Calculated properties

[MACE-MPA-0 (machine-learned potential)] Ti2PtAu (space group Cmmm) (remark: without LO-TO splitting): ω_max(Γ) = 242 1/cm
[r2SCAN] Ni₂GeO₄ (space group No. 227), under an applied pressure of 4 GPa (remark: without LO-TO splitting): ω_max(Γ) = 759 1/cm
[PET-OMat-S (machine-learned potential)] Ag2HgSiSe3Te (space group Cm), +1.5% biaxial strain in the (001) plane (remark: without LO-TO splitting): ω_max(Γ) = 365 1/cm
[PBEsol] NaAg₄Br₅ (space group No. 139) (remark: without LO-TO splitting): ω_max(Γ) = 180 1/cm
[MEAM (force field)] FeNi4 (space group Immm) (remark: without LO-TO splitting): ω_max(Γ) = 312 1/cm
[HSE06] CdHgS2 (space group R3m), at 3 GPa (remark: without LO-TO splitting): ω_max(Γ) = 313 1/cm
[r2SCAN] CuO (space group No. 131), under uniaxial strain of -1.6% in the [100] direction (remark: without LO-TO splitting): ω_max(Γ) = 533 1/cm; vs experiment: unstrained CuO (monoclinic tenorite, C2/c): highest zone-centre phonon 633.5 cm⁻¹ (powder, in situ Raman)
[MEAM (force field)] MnFe₂ (space group No. 63), under biaxial strain of -1.2% in the (100) plane (remark: without LO-TO splitting): ω_max(Γ) = 260 1/cm